Calculated properties

[GGA-PBEsol] Co2FeCd [P4/mmm]: magnetization M = 1.3 μ_B/atom
[GGA-PBEsol] L12 LaPd3 [Pm-3m], -3% biaxial strain in the (001) plane: ⟨vF⟩ = 7.107 10⁵ m/s, total energy per atom referenced to zero strain = 21.33 meV atom⁻¹, direction-averaged in-plane stress σip (positive for tension) = -6.806 GPa
[SevenNet-0 (machine-learned potential)] hexagonal TaNb₅N₆ [P-6m2], pressurized to 10 GPa: volume = 11 Å³ per atom
[SevenNet-l3i5 (machine-learned potential)] LaBiAl2O6 [I-42m] (remark: without LO-TO splitting): highest optical phonon frequency at Γ = 717 cm⁻¹
[GGA-PBE] monoclinic NaLaSn₂O₆ [C2/m]: electron effective mass = 0.45 m0
[PBE+D3] tetragonal AlGaP₂ [P4/mmm]: volume = 16 Å³ per atom
[GW (G₀W₀@PBE)] hexagonal AlBN₂ [P-6m2]: calculated lowest direct band-gap energy E_dir = 4.254 eV
[HSE06@PBE] ZrSi2O6 [C222]: calculated lowest direct band-gap energy E_dir = 7.002 eV
[GGA-PBE] wurtzite BP [P63mc], +1% biaxial strain in the (0001) plane: calculated lowest direct band-gap energy E_dir = 2.674 eV; vs measured: BP (F-43m): smallest direct gap 4.25 eV (film, photo- and electroreflectance)
[GGA-PBE] WGe2 [I4/mmm], +0.5% biaxial strain in the (100) plane: wavenumber of the lowest-lying optical phonon at the Brillouin zone centre (negative if imaginary) = 161.5 cm⁻¹
[GGA-PBEsol] wurtzite InN [P63mc], at 3 GPa: volume = 15 Å³ per atom; vs measured: InN (P63mc) at ambient pressure: volume 15.39 Å³/atom (diffraction)
[PBE+U] rhombohedral Mg₃Ni₃MnO₈ [R-3m]: ΔHf = -2.1 eV per atom